DFT results

Calculations on Ba2SnSbO6 [R3m, #160] with r²SCAN+rVV10 yield a volume per atom of 15 Å3/atom.
With DFT (PBEsol), we obtain for DyMg2Rh3 [P-3m1, #164] a volume per atom of 16 Å3/atom.
With r²SCAN+U, we obtain for NiAlO2 [P21/m, #11] a volume per atom of 10 Å3/atom.
With r²SCAN+rVV10, we obtain for Ag3GeS4 [I-42m] a volume per atom of 22 Å3/atom.
With r2SCAN meta-GGA, we obtain for TiIrBe2 [Fm-3m, #225] a volume per atom of 11 Å3/atom.
With r2SCAN meta-GGA, we obtain for Ca3YO4 [P-31m, #162] a volume per atom of 16 Å3/atom.
Calculations on K3SrO [Cmcm, #63] with r2SCAN meta-GGA yield a volume per atom of 53 Å3/atom.
With r2SCAN meta-GGA, we obtain for Zr [Fm-3m, #225] a volume per atom of 23 Å3/atom. Experimentally, Zr (Im-3m) has a volume of 23.72 Å³/atom (diffraction).